Computed values

Calculations on B-substituted wurtzite AlN (8.33% cation-site substitution) ((0001) film at +1% biaxial strain, one quasi-random Al44B4N48 cell) with r²SCAN+rVV10 (remark: not checked against measurements) yield an a-axis length of 3.092 Å and a cell length c of 4.878 Å.
With r²SCAN+rVV10, we obtain for rock salt AlN with Zn on 4.17% of the cation sites and Zr on 4.17% of the cation sites (stress-free, one quasi-random Al44Zn2Zr2N48 cell) (remark: not checked against measurements) an a-axis length of 4.082 Å.
With r²SCAN+rVV10, we obtain for wurtzite GaN ((0001) film at -3% biaxial strain) (remark: not checked against measurements) an a-axis length of 3.081 Å and a cell length c of 5.251 Å.
With DFT (PBEsol), we obtain for perovskite-structured SrTiO3 ((001) film at +0.5% biaxial strain, space group Ima2, pseudocubic axes a ≤ b) (remark: not checked against measurements; its symmetry isn't settled) a unit-cell dimension a of 3.912 Å, a b lattice parameter of 3.912 Å, a unit-cell dimension c of 3.870 Å, a cell volume divided by the number of formula units of 59.23 Å^3 and an average bond angle at the anions bridging octahedra of 170.2 degrees.
Calculations on Sn2CuBa (space group Cmcm, #63) (axes c < a < b) with DFT (r2SCAN) yield a unit cell dimension a of 4.833 Å, a b-axis lattice constant of 19.461 Å and a cell length c of 4.660 Å.
With DFT (r2SCAN), we obtain for AlN in the flat-layer P6_3/mmc-type hexagonal structure (planarity imposed), 33.3% of cation sites occupied by Gd (clamped to the wurtzite phase's (0001) plane at -2% biaxial strain, one quasi-random Al32Gd16N48 cell) (remark: not checked against measurements) an a-axis length of 3.289 Å and a cell length c of 5.555 Å.
With DFT (r2SCAN), we obtain for Ga0.75Sc0.25N in the flat-layer P6_3/mmc-type hexagonal structure (planarity imposed), 25% of cation sites occupied by Al (stress-free, one quasi-random Ga24Sc12Al12N48 cell) an a-axis length of 3.413 Å and a cell length c of 4.470 Å.
With DFT (LDA), we obtain for anatase TiO2 with 1 Be for Ti and 1 O vacancy in 12 formula units (lowest arrangement found, stress-free, space group Cm, the ideal anatase cell's axes a ≤ b) (remark: not checked against measurements) a unit-cell dimension a of 3.649 Å, a b lattice parameter of 3.736 Å, a unit-cell dimension c of 9.640 Å, a cell volume divided by the number of formula units of 32.84 Å^3 and a largest cell-angle deviation Δθ_max from 90° of 1.3 degrees.
With DFT (LDA), we obtain for polar orthorhombic (Pca21) HfO2 with Ce on 6.25% of the cation sites ((111) film at -1% biaxial strain, one quasi-random Hf30Ce2O64 cell) (remark: not checked against measurements) an a-axis length of 5.173 Å, a unit-cell parameter b of 4.992 Å and a cell length c of 5.016 Å.
With RPBE, we obtain for Zn5Ca (space group P6/mmm, #191) a unit cell dimension a of 5.4814 Å and a cell length c of 4.2957 Å. Experiment gives it a = 5.416, c = 4.191 Å (Zn5Ca type).
Calculations on Ga-substituted wurtzite Al0.75Sc0.25N (8.33% cation-site substitution) (stress-free, one quasi-random Al32Sc12Ga4N48 cell) with DFT (PBEsol) yield an a-axis length of 3.229 Å and a cell length c of 5.022 Å.
With r²SCAN+rVV10, we obtain for wurtzite AlN co-doped with Zn (16.7% of cation sites) and Hf (16.7% of cation sites) ((0001) film at +2% biaxial strain, one quasi-random Al32Zn8Hf8N48 cell) (remark: not checked against measurements) an a-axis length of 3.278 Å and a cell length c of 4.954 Å.
With DFT (PBEsol), we obtain for a zb-Al0.75Sc0.25N supercell with Be substituted at 18.8% of the cation positions and 6.25% of the N positions emptied to compensate (stress-free, one quasi-random Al27Sc12Be9N45 cell) (remark: not checked against measurements) an a-axis length of 4.406 Å.
Calculations on wurtzite AlN with Sc on 8.33% of the cation sites (stress-free, one quasi-random Al44Sc4N48 cell) with hybrid DFT (HSE06) yield an a-axis length of 3.143 Å and a cell length c of 4.983 Å.
Calculations on Cu2LiGe (space group Fm-3m, #225) with DFT (PBEsol) yield a unit cell dimension a of 5.806 Å. Measurements on it find a = 5.892 Å (diffraction).
Calculations on GaN in the flat-layer P6_3/mmc-type hexagonal structure (planarity imposed), 25% of cation sites occupied by B (stress-free, one quasi-random Ga36B12N48 cell) with r²SCAN+rVV10 (remark: not checked against measurements) yield an a-axis length of 3.059 Å and a cell length c of 5.230 Å.
With DFT (LDA), we obtain for perovskite-phase SrTiO3 with Ca occupying 4 of the Sr sites in 8 formula units (one quasi-random cell, (110) film at 0% biaxial strain, space group Pm, pseudocubic axes a ≤ b) (remark: not checked against measurements; for one orientation of the dopants) a unit-cell dimension a of 3.800 Å, a b lattice parameter of 3.849 Å, a unit-cell dimension c of 3.823 Å and a cell volume divided by the number of formula units of 55.91 Å^3.
With DFT (LDA), we obtain for perovskite-phase CaTiO3 with Sn occupying 1 of the Ti sites in 8 formula units (stress-free, space group P1, pseudocubic axes a ≤ b ≤ c) (remark: not checked against measurements) a unit-cell dimension a of 3.776 Å, a b lattice parameter of 3.790 Å, a unit-cell dimension c of 3.792 Å, a cell volume divided by the number of formula units of 54.24 Å^3, an average bond angle at the anions bridging octahedra of 151.9 degrees and a largest cell-angle deviation Δθ_max from 90° of 1.4 degrees.
Calculations on wurtzite AlN co-doped with Zn (12.5% of cation sites) and Ge (12.5% of cation sites) (stress-free, one quasi-random Al36Zn6Ge6N48 cell) with hybrid DFT (HSE06) (remark: not checked against measurements) yield an a-axis length of 3.127 Å and a cell length c of 5.034 Å.
With DFT (PBEsol), we obtain for Al3Os2 (space group I4/mmm, #139) a unit cell dimension a of 3.101 Å and a cell length c of 14.1615 Å. When it is measured, a = 3.106, c = 14.184 Å.
With r²SCAN+rVV10, we obtain for layered hexagonal (held flat) Ga0.75Sc0.25N with Al on 8.33% of the cation sites (stress-free, one quasi-random Ga32Sc12Al4N48 cell) an a-axis length of 3.412 Å and a cell length c of 4.533 Å.
Calculations on the 180° domain boundary on (11-20) in wurtzite Zn0.667Mg0.333O (the armchair inversion boundary, one random arrangement of 240 sites) with r²SCAN+rVV10 yield an a-axis lattice constant of the single-domain state of 3.239 Å and a unit-cell edge c of a single domain of 5.158 Å.
With DFT (r2SCAN), we obtain for wurtzite GaN doped with Be on 6.25% of cation sites and charge-compensated by vacancies on 2.08% of the N sites (stress-free, one quasi-random Ga45Be3N47 cell) (remark: not checked against measurements) an a-axis length of 3.169 Å and a cell length c of 5.172 Å.
Calculations on wurtzite AlN with Ga on 12.5% of the cation sites and Y on 12.5% of the cation sites (stress-free, one quasi-random Al36Ga6Y6N48 cell) with r²SCAN+rVV10 (remark: not checked against measurements) yield an a-axis length of 3.201 Å and a cell length c of 5.088 Å.
Calculations on Hf0.5Zr0.5O2:Cr (Pca2₁, 18.8% cation-site substitution, 4.69% of O sites vacant for charge balance) (stress-free, one quasi-random Hf13Zr13Cr6O61 cell) with DFT (PBEsol) (remark: not checked against measurements) yield an a-axis length of 5.176 Å, a unit-cell parameter b of 5.019 Å and a cell length c of 5.039 Å.
With DFT (LDA), we obtain for Ce-doped polar orthorhombic Hf0.5Zr0.5O2 (Pca2₁) with Ce on 6.25% of cation sites ((111) film at -1% biaxial strain, one quasi-random Hf15Zr15Ce2O64 cell) (remark: not checked against measurements) an a-axis length of 5.186 Å, a unit-cell parameter b of 5.013 Å and a cell length c of 5.032 Å.
With hybrid DFT (HSE06), we obtain for wurtzite AlN co-doped with In (4.17% of cation sites) and Y (4.17% of cation sites) (stress-free, one quasi-random Al44In2Y2N48 cell) (remark: not checked against measurements) an a-axis length of 3.153 Å and a cell length c of 5.024 Å.
Calculations on rock-salt Al0.75Sc0.25N doped with 2.08 at.% Lu (cation basis) (stress-free, one quasi-random Al35Sc12LuN48 cell) with DFT (LDA) (remark: not checked against measurements) yield an a-axis length of 4.154 Å.
With DFT (PBEsol), we obtain for oxygen-deficient, strontium-doped ZrO2 in the polar Pca21 structure (compensating vacancies on 3.12% of O sites, dopants on 6.25% of cation sites and filling adjacent cation layers one by one along the c axis) (stress-free, Zr30Sr2O62 cell) (remark: not checked against measurements) an a-axis length of 5.259 Å, a unit-cell parameter b of 5.076 Å and a cell length c of 5.121 Å.
With hybrid DFT (HSE06), we obtain for ZrO2 in the polar orthorhombic phase (space group Pca2_1, No. 29) with uncompensated V_O on 4.69% of O sites (stress-free, Zr32O61 cell) (remark: not checked against measurements) an a-axis length of 5.262 Å, a unit-cell parameter b of 5.060 Å and a cell length c of 5.059 Å.
With DFT (LDA), we obtain for Y-substituted wurtzite Al0.83Sc0.17N (2.08% cation-site substitution) (stress-free, one quasi-random Al39Sc8YN48 cell) (remark: not checked against measurements) an a-axis length of 3.175 Å and a cell length c of 4.976 Å.
Calculations on layered hexagonal (held flat) ZnO with uncompensated vacancies on 6.25% of the O sites (stress-free, Zn48O45 cell) with DFT (PBEsol) (remark: not checked against measurements) yield an a-axis length of 3.367 Å and a cell length c of 4.517 Å.